Computed values

| Compound | Symmetry | System | Functional | Remark | Result | experiment |
|---|---|---|---|---|---|---|
| BaPt3Ni2 | P6/mmm | - | DFT-PBEsol | - | bulk modulus K 163 GPa | - |
| monoclinic K$_2$PdO$_3$ | C2/m, no. 12 | - | SOGGA11 | doubtful | average ε$_∞$ 5.996; polarization-averaged long-wavelength refractive index 2.449 | - |
| rhombohedral LuInSe$_2$ | R3m, no. 160 | (0001) in-plane biaxial strain of +1%, no out-of-plane cell relaxation | DFT-r2SCAN | without LO-TO splitting | highest Γ-point phonon frequency 166 1/cm | - |
| orthorhombic Zn$_2$SO | Pmc2$_1$, no. 26 | - | PET-MAD-S 1.6 (machine-learned potential) | - | average volume per atom 15 Å³/atom | - |
| hexagonal BN | - | - | GFN1-xTB (tight binding) | - | average volume per atom 9 Å³/atom | volume 9.04 Å³/atom (diffraction) |
| rhombohedral Al$_7$NP$_3$As$_3$ | R3m, no. 160 | - | DFT-HSE06 | - | calculated minimum direct band gap 0.974 eV | - |
| rhombohedral Ca$_2$AuO$_2$Br | R$\bar{3}$m, no. 166 | -1.5% equibiaxial strain in (0001) | DFT (LDA) | - | average volume per atom 18 Å³/atom | - |
| trigonal GeSb$_4$Te$_7$ | - | - | r2SCAN+rVV10 | - | cell parameter a 4.269 Å; unit-cell parameter c 24.07 Å; mass per unit volume 6.349 g/cm³; average nearest-neighbor distance ⟨d$_{NN}$⟩ 3.006 Å; shortest center-to-vertex distance in the Sb coordination polyhedron 2.993 Å; longest Sb–neighbour distance in the first coordination sphere 3.175 Å | a = 4.21, c = 23.65 Å (hexagonal), density 6.503 g/cm³ (trigonal, calculated from lattice parameters) |
| hexagonal Hf$_2$SiN | P6$_3$/mmc, no. 194 | - | BEEF-vdW | - | average volume per atom 15 Å³/atom | - |
| tetragonal ScRhAu$_2$ | P4/mmm, no. 123 | - | DFT-r2SCAN | - | softest optical mode frequency at q = 0 (negative if unstable) 93.82 1/cm | - |
| orthorhombic ordered ZnS$_{0.75}$Se$_{0.25}$ | Pmm2, no. 25 | - | DFT-PBEsol | - | average volume per atom 20 Å³/atom | - |
| Ca2HfS4 | I4/mmm | - | AM05 | - | softest optical mode frequency at q = 0 (negative if unstable) -113.1 1/cm | - |
| ZrAuIn2 | P4/mmm | - | DFT-HSE06 | - | elastic stiffness c13 77.19 GPa; elastic stiffness c33 163.8 GPa; elastic stiffness c44 57.09 GPa; Poisson's ratio (Voigt–Reuss–Hill average) 0.300; aggregate compressional wave velocity V$_P$ 4.052 km/s; polycrystalline transverse sound velocity 2.164 km/s | - |
| RuNiCu | P4mm | - | DFT-PBEsol | - | near-Fermi-level density of states (DOS, window half-width ≈ 0.2 eV) 1.186 states/eV per atom; spin polarisation near the Fermi level -4.26 %; G$_{VRH}$ 87.71 GPa; Young's modulus (Voigt–Reuss–Hill average) 234.2 GPa; elastic stiffness c11 340.9 GPa; elastic stiffness c12 200.7 GPa | - |
| rhombohedral BaTiO$_3$ | - | at 16 GPa | GW (G₀W₀@PBE) | - | calculated bandgap energy 3.4 eV | BaTiO3 (perovskite) at ambient pressure: band gap 3.4 eV (thermal gap (electron-hole ionisation enthalpy), extrapolated to 0 K) |
| BaCaAgAu2 | I-4m2 | - | DFT-r2SCAN | - | average volume per atom 27 Å³/atom | - |
| tetragonal BeCuAgGeSe$_4$ | I$\bar{4}$, no. 82 | - | r2SCAN+rVV10 | - | average volume per atom 21 Å³/atom | - |
| cubic KTaO$_3$ | - | - | SCAN | - | calculated minimum direct band gap 3.191 eV | smallest direct gap 4.15 eV (295 K, spectroscopic ellipsometry) |
| cubic perovskite BaFeO$_3$ | - | at 6 GPa | OFR2 | - | average volume per atom 11 Å³/atom | BaFeO3 (R3m) at ambient pressure: volume 13.08 Å³/atom (293 K, diffraction) |
| orthorhombic Y$_2$Ru$_2$Zn | Immm, no. 71 | - | DFT-PBEsol | - | bulk modulus K 115 GPa | - |
| rhombohedral ZrTi$_2$NbN$_4$ | R3m, no. 160 | same cell size and shape as ZrTi$_2$VN$_4$ | DFT-HSE06 | - | near-Fermi-level density of states (DOS, window half-width ≈ 0.2 eV) 0.315 states/eV per atom | - |
| face-centered cubic Pd | - | ε_[110] = +1.2%, uniaxial | PBEsol+DMFT | - | largest long-lived d-shell local moment in the paramagnetic state 0.132 Bohr magnetons; highest instantaneous on-site magnetic moment of the d electrons 0.734 Bohr magnetons; QP mass enhancement 1.286 | - |
| rhombohedral ordered Ge$_{0.7}$Si$_{0.3}$ | R3m, no. 160 | - | DFT-HSE06 | - | calculated minimum direct band gap 1.176 eV | - |
| rhombohedral Mg$_3$Zn$_4$O$_7$ | R3m, no. 160 | +2% equibiaxial strain in (0001) | HISS | - | calculated bandgap energy 3.8 eV | - |